Simulation summary

formula & space group & case & method & remark & result & measured \\
\hline
Sn3Ge3Se4Te2 & Cm & - & PET-OMAD-S (machine-learned potential) & - & formation enthalpy -0.28 eV/atom & - \\
ordered LaIn0.5Al0.5 & Fm-3m, No. 225 & - & DFT (r2SCAN) & - & density ρ 5.913 g/cm³; nearest-neighbor distance averaged over all atoms 3.370 Å; a-axis length 7.783 Å; mean distance d_avg of the 8 nearest atoms from the Al site 3.370 Å & - \\
Ni2AuAl & P4/mmm & - & DFT (r2SCAN) & - & phonon-limited in-plane resistivity ρab at 300 K 24.88 micro-ohm cm; phonon resistivity ρph parallel to c at T = 300 K 18.20 micro-ohm cm; λe-ph 0.118; mean free path of electrons at 300 K 13.37 nm & - \\
BaSn2I6 & R-3m, No. 166 & - & TASK & - & hole effective mass mh* harmonically averaged over directions 1.565 m0 & - \\
CsAuF6 & R-3, No. 148 & -1% biaxial strain in the (10-10) plane & vdW-DF-C09 & - & V/N 15.5 Å3/atom & - \\
In3Al2P2Bi3 & R3m, No. 160 & - & MACE-MPA-0 (machine-learned potential) & - & compression modulus 45 GPa & - \\
In2AlPSb2 & P3m1, No. 156 & - & DFT (r2SCAN) & - & computed VBM–CBM gap 0.00 eV & - \\
Na2H2I3Br & Fmm2, No. 42 & - & hybrid DFT (HSE06) & - & computed VBM–CBM gap 3.99 eV & - \\
Cd6SeTe5 & R3, No. 146 & - & DFT (r2SCAN) & - & density ρ 5.642 g/cm³; nearest-neighbor distance averaged over all atoms 2.765 Å; a-axis length 7.936 Å; c-axis lattice parameter 22.53 Å; mean distance d_avg of the 4 nearest atoms from the Cd site 2.811 Å & - \\
MnC2 & P6/mmm & on the lattice of MnB2 & DFT (LDA) & - & electronic DOS in a window of about ±0.4 eV centered on the Fermi energy 1.007 states/eV per atom; largest local magnetic moment (spin contribution) 1.414 Bohr magnetons & - \\
V2MoO8 & Cmm2 & -2% uniaxial strain along [001] & DFT (PBEsol) & - & lowest zone-centre optic mode frequency (negative when imaginary) -131.9 cm-1 & - \\
ordered Sr2Zn0.5Cd0.5As2 & Cm, No. 8 & - & DFT (PBEsol) & - & speed of sound (shear waves, polycrystal) 2.295 km s⁻¹; Debye temperature (elastic) 252.4 K & - \\
L1₂-ordered Pd3Ag & - & -2.25% biaxial strain in the (001) plane, other dimensions held & EAM (force field) & - & E(ε) − E(0) 18.90 meV/atom; direction-averaged in-plane stress σip (positive for tension) -9.477 GPa & - \\
ordered MoSe1.75S0.25 & Cm, No. 8 & on the lattice of Zr4Se7S & DFT (r2SCAN) & - & net magnetization 0.18 Bohr magnetons per atom & - \\
ZrTiNSe & R3m & - & DFT (PBEsol) & - & Debye temperature (elastic) 539.6 K & - \\
MgNbGa2 & P4/mmm, No. 123 & - & MACE-MPA-0 (machine-learned potential) & - & V/N 16.7 Å3/atom & - \\
Sr2IrH5 & I4mm, No. 107 & - & MACE-MPA-0 (machine-learned potential) & - & V/N 14.1 Å3/atom & - \\
LiYSe2 & P4/mmm & - & PET-MAD-S 1.6 (machine-learned potential) & - & V/N 23.1 Å3/atom & - \\
MoRu4Co & R3, No. 146 & - & hybrid DFT (HSE06) & - & compression modulus 303 GPa & - \\
ordered Hf0.5Zr0.5O2 & Pmn2_1, No. 31 & +3% uniaxial strain along [100], other dimensions held & DFT (r2SCAN) & without LO-TO splitting & maximum zone-center phonon frequency (no LO-TO splitting) 684 cm-1 & - \\
Zr3SSe5 & P3m1, No. 156 & +1% biaxial strain in the (0001) plane & rVV10 & without LO-TO splitting & maximum zone-center phonon frequency (no LO-TO splitting) 289 cm-1 & - \\
In5Ga2P3Sb4 & R3m & - & DFT (PBEsol) & metallic, and in good metals electrons carry most of the heat; the lattice part leaves out scattering by electrons, so may be too high & lowest zone-centre optic mode frequency (negative when imaginary) 22.05 cm-1; direction-averaged lattice contribution to the thermal conductivity at 300 K 3.913 W/m·K; lattice thermal conductivity parallel to c (300 K) 3.211 W/m·K; mean κ_lat of the monoisotopic crystal at T = 300 K 3.925 W/m·K & - \\
CdO & Fm-3m & -1.6% uniaxial strain along [001] & PET-OMat-S (machine-learned potential) & - & V/N 13.6 Å3/atom & unstrained CdO (Fm-3m): volume = 12.94 Å³/atom (diffraction) \\
Y2Ag3 & I4/mmm, No. 139 & - & hybrid DFT (HSE06) & - & stiffness matrix element C33 98.40 GPa; stiffness matrix element C44 36.26 GPa; isotropic Poisson ratio (VRH) 0.323; longitudinal sound velocity vl (polycrystalline) 3.852 km s⁻¹; speed of sound (shear waves, polycrystal) 1.968 km s⁻¹; Debye temperature (elastic) 231.8 K & - \\
Ti3Ru3GeSi2 & P-62m, No. 189 & - & DFT (PBEsol) & - & stiffness matrix element C33 253.6 GPa; stiffness matrix element C44 106.0 GPa; isotropic Poisson ratio (VRH) 0.313; longitudinal sound velocity vl (polycrystalline) 6.679 km s⁻¹; speed of sound (shear waves, polycrystal) 3.485 km s⁻¹; Debye temperature (elastic) 478.2 K & - \\
TiPtCu & P-6m2 & - & r2SCAN+SOC & - & computed VBM–CBM gap 0.00 eV & - \\
LaGaO3 & P6_3/mmc, No. 194 & - & DFT (PBEsol) & - & computed VBM–CBM gap 2.68 eV & LaGaO3 (Pnma): band gap = 4.4 eV \\
MgBeGe2P4 & I-4, No. 82 & on the lattice of MgBeSi2P4 & DFT (PBEsol) & doubtful & one-third of the trace of the high-frequency dielectric tensor 10.55; directionally averaged long-wavelength refractive index 3.248 & - \\
YSF & P4/nmm, No. 129 & - & TPSS & - & computed VBM–CBM gap 2.33 eV & - \\
BeMgGeTe4 & I-4 & - & mBEEF & - & V/N 30.8 Å3/atom & - \\
CdSe & R3m & -1% uniaxial strain along [1-100] & Stillinger-Weber (force field) & - & E(ε) − E(0) 0.718 meV/atom; σ (uniaxial, tension positive) -0.826 GPa & - \\
Ti2NbAu & P4/mmm, No. 123 & - & PET-MAD-S 1.6 (machine-learned potential) & - & GH 48.61 GPa; modulus of elasticity (Hill average) 130.4 GPa; stiffness matrix element C11 176.2 GPa; stiffness matrix element C12 137.2 GPa; stiffness matrix element C13 100.9 GPa; stiffness matrix element C33 205.2 GPa & - \\